DFT results

According to DFT (LDA), ordered NbTe1.5Se0.5 (#156) has a DOS near E_F (about ±0.2 eV) of 0.858 states/eV per atom.
At the DFT-PBE level, gold shows a DOS near E_F (about ±0.2 eV) of 0.290 states/eV per atom, an average Fermi velocity of 13.37 10⁵ m/s, a Hill shear modulus of 19.78 GPa, an E_VRH of 56.63 GPa, a VRH Poisson's ratio of 0.432 and a longitudinal wave velocity of the polycrystalline aggregate of 3.028 km s⁻¹. Experimentally, it has a shear modulus of 28.2 GPa (polycrystal), a Young's modulus of 81 GPa (fcc, 293 K), a Poisson's ratio of 0.42 and a longitudinal speed of sound of 3240 m/s, or 3.24 km/s (293 K, hard-drawn).